Simulation summary

Crystal	Symmetry	System	Theory	Computed bandgap energy [eV]	lab value
NiAuIn	Imma	+3% uniaxial strain along [010], other dimensions held	HSE06	0.00	-
As2 Br1 I1 Zn4	I-4	-	evGW0@r²SCAN	2.47	-
Al1 Cr2 Mn3	P4/mmm	at 5 GPa	r²SCAN	0.00	-
Li2MgZnSb2	P-4m2	-	LC-ωPBE	5.17	-
Al2 In1 Te3	C2/m	-	rVV10	0.95	-
wurtzite zinc(II) selenide	P6$_3$mc	+1% biaxial strain in the (11-20) plane	HSE06	2.34	unstrained ZnSe (wurtzite, P63mc): band gap 2.8 eV (0 K, direct)
ordered Sn$_{1.5}$Si$_{1.5}$Pb	Amm2	at 1 GPa	r²SCAN	0.00	-
PbSnTeSe	P21/m	-	HSE06	0.54	-
Co1 Ir1 V1	P6$_3$/mmc	+1.5% biaxial strain in the (0001) plane, other dimensions held	SG4	0.00	-
Au1 Ti4 Zn1	P4/mmm	-	HSE06	0.00	-
Ni1 Pt1 Si1	P3m1	-	r²SCAN+SOC	0.00	Ni1 Pt1 Si1 (P-62m): band gap 0 eV (metallic, no gap)
Ni1 Ru1	P4/nmm	-	HSE06	0.00	-